C8H4N2S2 (space group P21/c), at 1.5 GPa
functional: HSE06+D3
lattice constant a: 3.755 Å
b-axis lattice constant: 15.89 Å
length of lattice vector c: 6.847 Å
mass density: 1.829 g/cm^3
mean nearest-neighbour distance: 1.261 Å
shortest H–X distance (X in the first shell): 1.080 Å

Ta₂O₅ (tantalum(V) oxide) (space group C2/m, no. 12), uniaxial ε_[001] = +2.4%, ε_⊥ = 0
functional: DD-r2SCANH
theoretical bandgap energy: 6.0 eV
expt.: unstrained Ta2O5 (phase not stated): band gap 3.9 eV

NbRh (space group Cmmm)
functional: r²SCAN
volume: 16 A^3/atom
expt.: NbRh (P4/mmm): volume 15.38 Å³/atom (diffraction)

Y₂CuAgSe₄ (space group C2/m, no. 12), ordering with C2/m symmetry, 0% of pairs unlike
functional: optB88-vdW
remark: doubtful: it includes the strain energy of another functional's geometry
formation energy per atom: -1.3 eV/atom

In2GaP3 (space group Immm)
functional: PET-MAD-S 1.6 (machine-learned potential)
G_H: 50.13 GPa
Young's modulus E in the Hill approximation: 124.9 GPa
Hill-averaged Poisson ratio: 0.246
polycrystalline longitudinal sound velocity: 5.157 km/s
aggregate shear-wave velocity V_S: 2.995 km/s
Debye temperature from elastic constants: 368.1 K

TlHO (space group P1̄, no. 2)
functional: PBEsol+D3
remark: doubtful: it includes the strain energy of another functional's geometry
formation energy per atom: -0.3 eV/atom
expt.: TlHO (phase not stated): formation enthalpy -238.9 kJ/mol (298 K)

ScGe2BiTe5 (space group P3m1), -3% biaxial strain in the (0001) plane
functional: HSE06
theoretical bandgap energy: 0.7 eV

AlB2-type NbB2 (space group P6/mmm)
functional: rev-vdW-DF2
density of states within about 0.2 eV of the Fermi energy: 0.345 states/eV per atom
average electron speed at the Fermi level: 8.236 10⁵ m/s
G_H: 199.8 GPa
Young's modulus E in the Hill approximation: 486.4 GPa
second-order elastic constant C11: 579.7 GPa
second-order elastic constant C12: 118.5 GPa
expt.: Young's modulus 630 GPa

Fe₂AlGe (space group Fmm2, no. 42), opposite spins on successive (001) layers
functional: PBEsol
volume: 11 A^3/atom

TaNb₂MoAs₄ (space group Pmm2, no. 25)
functional: PBEsol+SOC
theoretical bandgap energy: 0.0 eV

MnPt₄CoNi₃ (space group Imm2, no. 44), biaxially strained by +1% in the (001) plane
functional: HSE06
theoretical bandgap energy: 0.0 eV

YRu (space group Pm-3m), -2.25% uniaxial strain along [111]
functional: SCAN
density of states within about 0.2 eV of the Fermi energy: 0.679 states/eV per atom
average electron speed at the Fermi level: 6.798 10⁵ m/s
total energy per atom referenced to zero strain: 3.408 meV atom⁻¹
uniaxial tensile stress (negative in compression): -2.911 GPa

Ti₂MnRu₃ (space group P4/mmm, no. 123)
functional: r²SCAN
density of states within about 0.2 eV of the Fermi energy: 0.655 states/eV per atom
spin polarisation of the electronic states near the Fermi level: 63.26 %
maximum site-projected spin moment: 3.674 μ_B

Sc5AlGaN7 (space group R3m), -1% biaxial strain in the (0001) plane
functional: r²SCAN
theoretical bandgap energy: 0.6 eV

VCo₂Pb (space group Fm3̄m, no. 225)
functional: HSE06
remark: doubtful: the cell isn't fully relaxed; without LO-TO splitting
highest phonon wavenumber at q = 0 (without LO–TO splitting): 204 cm-1

HgMgS2 (space group R3m)
functional: PET-OMat-S (machine-learned potential)
remark: without LO-TO splitting
highest phonon wavenumber at q = 0 (without LO–TO splitting): 315 cm-1